Simulation summary

thortveitite (Sc2Si2O7) in C2/m, monoclinic, (100) biaxial strain, ε = -3% by DFT-r2SCAN -> mean atomic volume 11.1 Å³ per atom; vs measured: unstrained Sc2Si2O7 (C2/m): volume = 11.47 Å³/atom (diffraction)
Zr2SSeTe2 in P3m1, -0.5% uniaxial strain along [11-20] by rev-vdW-DF2 -> mean atomic volume 27.3 Å³ per atom
tetragonal ZrAuGa2 in P4/mmm, tetragonal by PET-OMAD-S (machine-learned potential) -> mean atomic volume 17.1 Å³ per atom
delafossite InCuO2 in R-3m by DFT-PBEsol -> mean atomic volume 13.5 Å³ per atom; vs measured: volume = 13.60 Å³/atom (diffraction)
hexagonal BaRh in P63/mmc, hexagonal by DFT-PBEsol -> mean atomic volume 28.6 Å³ per atom
TiHf3B4 in Pmm2 by PET-OMAD-S (machine-learned potential) -> mean atomic volume 12.2 Å³ per atom
orthorhombic TaCu in Pnma, orthorhombic by r2SCAN+SOC -> mean atomic volume 14.9 Å³ per atom
triclinic V4AlZn5 in P1, triclinic by HISS -> mean atomic volume 13.8 Å³ per atom
tetragonal BaAu2O2 in I41/amd, tetragonal by DFT-r2SCAN -> mean atomic volume 19.1 Å³ per atom
delafossite AgGaO2 in R-3m, rhombohedral, (0001) biaxial strain, ε = -2% by DFT-r2SCAN -> mean atomic volume 11.6 Å³ per atom; vs measured: unstrained AgGaO2 (Pna21): volume = 13.59 Å³/atom (293 K, diffraction)
tetragonal SrBaSi in P42/mmc, tetragonal by PET-OMat-S (machine-learned potential) -> mean atomic volume 40.2 Å³ per atom
tetragonal SrCo2CuO4 in P4/mmm, tetragonal by DFT-HSE06 (remark: doubtful: the cell isn't fully relaxed) -> mean atomic volume 13.9 Å³ per atom
tetragonal NbIr5Al4 in P4/mmm, tetragonal by HSE12+SOC -> mean atomic volume 13.7 Å³ per atom
tetragonal Ti2Mo2N3 in I4/mmm, tetragonal by PET-OMat-S (machine-learned potential) -> mean atomic volume 10.7 Å³ per atom
tetragonal LiCuGa2Se4 in I-42m, tetragonal by DFT-HSE06 -> mean atomic volume 22.5 Å³ per atom
vacancy-ordered double perovskite Cs2ZrBr6 by r2SCAN+rVV10 -> mean atomic volume 34.8 Å³ per atom